## W3TiSi5 (Cm)
r²SCAN results
energy of formation: -0.26 eV/atom

## LaCo2Zn (P63/mmc)
GGA-PBE results
energy of formation: -0.12 eV/atom

## Na-Gd-Au-In compound Na₃GdAu₂In₆ (P6₃/mmc)
PBE+U results
energy of formation: -0.27 eV/atom

## cadmium copper tungsten oxide CdCuW₂O₈ (P2)
DFT-LDA results
energy of formation: -2.01 eV/atom

## Pb2SeTe (Imma)
PET-MAD-S 1.6 (machine-learned potential) results
energy of formation: -0.58 eV/atom

## rubidium cadmium iodide RbCdI₃ (P6₃mc)
PET-OMAD-S+D3(BJ) (machine-learned potential) results
energy of formation: -1.21 eV/atom

## Ba2SbTaO6 (Fm-3m)
GGA-PBE results
energy of formation: -2.53 eV/atom

## BiNbSe4 (P-6m2)
PBE+D3(BJ) results
energy of formation: -0.35 eV/atom

## InGaSb2 (P3m1)
GGA-PBE results
energy of formation: -0.11 eV/atom

## K₄PbCTe (R3m)
r²SCAN results
remark: doubtful: it includes the strain energy of another functional's geometry
energy of formation: -0.05 eV/atom

## Pb₂SbI (P3m1)
r²SCAN results
energy of formation: -0.35 eV/atom

## molybdenum tin sulfide MoSn₄S₁₀ (P-3m1)
rVV10 results
energy of formation: -0.49 eV/atom

## tantalum oxide Ta₂O₅ (Cmmm)
GGA-PBE results
remark: doubtful: it includes the strain energy of another functional's geometry
energy of formation: -2.83 eV/atom
lab value: Ta2O5 (phase not stated): formation enthalpy = -2100 kJ/mol, or -3.1 eV/atom (298 K)

## Ga₂Al₂P₃As (Amm2)
GGA-PBE results
energy of formation: -0.50 eV/atom

## Tl₂Ga₂SeTe₃ (Pma2)
GGA-PBEsol results
energy of formation: -0.40 eV/atom

## copper tin oxide CuSnO₂ (P4/nmm)
MACE-MPA-0 (machine-learned potential) results
remark: doubtful: it includes the strain energy of another functional's geometry
energy of formation: -1.00 eV/atom

## Hg6Sb3As (R-3m)
GGA-PBEsol results
energy of formation: 0.23 eV/atom

## lead germanide PbGe₃ (P3m1)
PET-OMat-S (machine-learned potential) results
energy of formation: 0.19 eV/atom

## Ni-Cd compound Ni₃Cd₄ (C2/m)
PET-OMat-S (machine-learned potential) results
energy of formation: 0.10 eV/atom

## LiZrNbCo (Pmm2)
SevenNet-l3i5 (machine-learned potential) results
remark: doubtful: it relaxed to a cell whose proportions differ from the given one's by over 8%
energy of formation: 0.18 eV/atom

## PbTaSbO₆ (F-43m)
SevenNet-0+D3(BJ) (machine-learned potential) results
energy of formation: -1.95 eV/atom

## InAlAsP (Pm)
PBE+D3 results
remark: doubtful: it includes the strain energy of another functional's geometry
energy of formation: -0.39 eV/atom

## Mn-Bi compound MnBi (P6₃/mmc)
SevenNet-0 (machine-learned potential) results
energy of formation: 0.20 eV/atom
lab value: formation enthalpy = -19.7 kJ/mol

## silver gallium aluminum sulfide Ag₂GaAlS₄ (I-4)
GGA-PBEsol results
energy of formation: -0.65 eV/atom